InGa2P3 (space group I-4m2, #119), -1.2% biaxial strain parallel to (001) by DFT-r2SCAN => lowest optical phonon at the zone centre (negative if imaginary) 75.82 cm⁻¹, mean lattice thermal conductivity at 300 K 52.18 W/(m K), lattice thermal conductivity across the c axis at 300 K 59.02 W/(m K), mean lattice thermal conductivity at 300 K with a single isotope of each element 54.73 W/(m K)
Hg4SnS4Te (space group R3m) by DFT-PBEsol => volume 22.1 Å³ per atom
Cu2CdSiSTe2Se (space group Cm, #8) by evGW0@r2SCAN => theoretical smallest direct gap 0.999 eV
Hf4P (space group Pm-3m, #221) by DFT-r2SCAN => density 10.99 g/cm³, mean distance to the nearest neighbour 2.614 Å, lattice constant a 4.828 Å, mean distance from the P site to its 6 nearest neighbours 2.414 Å
Zr2GaN (space group R-3m, #166) by OFR2 => energy of formation -1.26 eV per atom
SiGe (space group R-3m, #166) by DFT-r2SCAN => lowest optical phonon at the zone centre (negative if imaginary) 92.11 cm⁻¹, mean lattice thermal conductivity at 300 K 65.05 W/(m K), lattice thermal conductivity across the c axis at 300 K 70.14 W/(m K), lattice thermal conductivity along the c axis at 300 K 54.85 W/(m K), mean lattice thermal conductivity at 300 K with a single isotope of each element 74.66 W/(m K)
Li3H3I2ClBr3 (space group Cm, #8) by DFT-r2SCAN (remark: doubtful) => hole mass (harmonic mean over directions) 2.716 m_e
Li2PtAl (space group F-43m, #216) by DFT-HSE06 => density of states within about 0.2 eV of the Fermi level 0.297 states/eV per atom, mean Fermi velocity 9.950 10⁵ m/s
Hf6O (space group P-31m), on the lattice of Ti6O by DFT-HSE06 => theoretical band gap 0.00 eV
Hf2Sn (space group P63/mmc) by DFT-PBEsol => resistivity at 300 K 37.5 μΩ cm
BaSrI2Cl2 (space group R3m, #160) by HSE12 => volume 38.7 Å³ per atom
CdZn3Se3Te (space group P3m1, #156), +0.75% axial strain in the [11-20] direction by optPBE-vdW (remark: without LO-TO splitting) => top optical phonon 211 cm⁻¹
TiAlGe (space group P-62m, #189) by DFT-PBEsol => bulk modulus 121 GPa
In6Al2P5As3 (space group Cm, #8) by DFT (LDA) => mean electron mass 0.05 electron masses
HfTiIr4Zn2 (space group P4/mmm, #123) by MS-B86bl => density of states within about 0.2 eV of the Fermi level 0.112 states/eV per atom
Al2GeSi (space group Cm) by PET-MAD-S 1.6 (machine-learned potential) => energy of formation 0.21 eV per atom
FeGa2S4 (space group P-42m), on the lattice of FeGa2Se4 by HSE12s => largest spin moment on one atom 3.665 μB
Mg2AuAg (space group P4/mmm, #123) by r2SCAN+rVV10 => volume 17.4 Å³ per atom
delta-TaNO, +1.5% (001) biaxial strain, out-of-plane dimension fixed by DFT-PBEsol => energy relative to the unstrained cell 10.68 meV/atom, mean in-plane stress, positive in tension 8.477 GPa
Sc2ZnAl3 (space group R-3m, #166) by PET-MAD-S 1.6 (machine-learned potential) => volume 17.3 Å³ per atom
Pd5Zn (space group Cmmm, #65) by DFT-HSE06 => volume 14.7 Å³ per atom
BaBi2S6 (space group P-31m, #162) by evGW@r2SCAN => theoretical band gap 1.29 eV
Cs2LiInCl6 (space group P-3m1), -0.75% uniaxial strain along [1-100] by DFT-r2SCAN (remark: without LO-TO splitting) => top optical phonon 342 cm⁻¹ [experiment: unstrained Cs2LiInCl6 (R-3m): highest zone-centre phonon = 321 cm⁻¹ (powder, Raman)]
YPd (space group Cmcm) by DFT-r2SCAN (remark: doubtful) => mean Fermi velocity 4.761 10⁵ m/s
YBaCuFeO5 (space group P4mm, #99), +2% axial strain in the [001] direction by DFT-r2SCAN (remark: not the ground state; without LO-TO splitting) => top optical phonon 627 cm⁻¹ [experiment: unstrained YBaCuFeO5 (alloy, P4/mmm): highest zone-centre phonon = 675 cm⁻¹ (300 K, Raman)]
TaCo3Al2 (space group P4/mmm) by r2SCAN+rVV10 => density of states within about 0.4 eV of the Fermi level 0.494 states/eV per atom
Cd2HgIn3Sb3S3 (space group Cm, #8) by AM05 => energy of formation -0.26 eV per atom
RbAsTe2 (space group R3m, #160) by PET-OMAD-S (machine-learned potential) => shear modulus (Hill average) 14.53 GPa, Young's modulus (Hill average) 37.33 GPa, elastic constant C11 43.93 GPa, elastic constant C12 19.37 GPa, elastic constant C13 20.22 GPa, elastic constant C33 53.62 GPa
Sc4Se3SCl4 (space group Fmm2, #42), -1% biaxial strain parallel to (001) by r2SCAN+D3(BJ) => energy relative to the unstrained cell 2.061 meV/atom, mean in-plane stress, positive in tension -1.395 GPa
B4P2AsSb (space group Amm2, #38), under 10 GPa pressure by DFT-HSE06 => theoretical smallest direct gap 1.355 eV
CaNbO3 (space group R-3c, #167) by DFT-HSE06 => density of states within about 0.4 eV of the Fermi level 0.272 states/eV per atom
2H-tantalum(IV) sulfide, uniaxial [1-100] strain of +3%, laterally clamped by rev-vdW-DF2 => lowest optical phonon at the zone centre (negative if imaginary) 22.95 cm⁻¹